Calculated properties

formula  symmetry  functional  volume [Å³ per atom]  expt.
monoclinic LaPtO3  P21/m, monoclinic  DFT-r2SCAN  14.5  -
orthorhombic Sc4NiGe3  Pmm2, orthorhombic  DFT-r2SCAN  18.6  -
Ta2Cr  I4/mmm  DFT-r2SCAN  15.9  -
rhombohedral MgTe6O13  R-3, rhombohedral  DFT-r2SCAN  14.4  volume = 14.15 Å³/atom (295 K, diffraction)
Li(NH3)2NH2  C2221  r2SCAN+rVV10  7.3  -
monoclinic Li2ScNpSe4  P2/m, monoclinic  DFT-r2SCAN  22.7  -
monoclinic K2U2TiSe6  C2/m, monoclinic  r2SCAN+rVV10  29.9  -
La3Ir2In3  C2/m  DFT-r2SCAN  26.4  -
orthorhombic Ba2CuGeSi2  Fmmm, orthorhombic  DFT-r2SCAN  25.7  -
C10H9Cl2N3Zn  P-1  r2SCAN+rVV10  10.9  -
cubic sodium thioarsenite  P213, cubic  DFT-r2SCAN  22.2  volume = 22.45 Å³/atom (diffraction)
monoclinic Ba2Pd6InSn  C2/m, monoclinic  DFT-r2SCAN  24.0  -
Zr4W2C3P3  C2/c  DFT-r2SCAN  14.5  -
monoclinic Sr6Cu2N  P21/c, monoclinic  DFT-r2SCAN  33.7  -
triclinic Ge2As2O7  P-1, triclinic  DFT-r2SCAN  16.1  -
tetragonal CuGaSnS4  I-4, tetragonal  DFT-r2SCAN  22.0  -
monoclinic Cs2Ni2PaS4  C2/m, monoclinic  DFT-r2SCAN  23.9  -
Bi2Te2BrCl  P3m1  r2SCAN+rVV10  34.1  -
Ca5Mg4In  P4/mmm  DFT-r2SCAN  30.6  -
orthorhombic Y6Cu2In  Immm, orthorhombic  DFT-r2SCAN  26.7  -
rhombohedral KTl2SbBr6  R3, rhombohedral  r2SCAN+rVV10  36.2  -
cubic FeIr  Pm-3m, cubic  DFT-r2SCAN  13.4  -
orthorhombic Tb3Zn11  Immm, orthorhombic  DFT-r2SCAN  17.4  -
monoclinic KTl2BS3  P21/m, monoclinic  r2SCAN+rVV10  24.7  -